Crystal; Symmetry; Case; Functional; Calculated smallest direct gap [eV]; measured
tetragonal ScPb2SbO6; P4/mmm; -; HSE06; 3.427; -
monoclinic silica (SiO2); C2/c; under uniaxial strain of -1.5% in the [010] direction; GLLB-SC; 9.996; unstrained SiO2 (P42/mnm): optical gap 8.75 eV (single crystal, 290 K, optical absorption threshold)
KLiTa2O6; R32; at 1.5 GPa; HSE06@PBE; 4.438; -
In3Ga2PAs4; Imm2; +4.5% shear strain between [001] and [010]; HSE06; 0.463; -
Ba3Pb3Ta4S16; C2/m; -; HSE06; 2.710; -
wurtzite silicon carbide; -; pressure: 15 GPa; HSE06; 5.225; SiC (cubic, F-43m) at ambient pressure: smallest direct gap 6.0 eV (300 K)
SrZrO2Te; P4/mmm; -; r2SCANh; 2.872; -
BiSbSTe2; Cm; +0.8% biaxial strain in the (100) plane; LDA; 0.215; -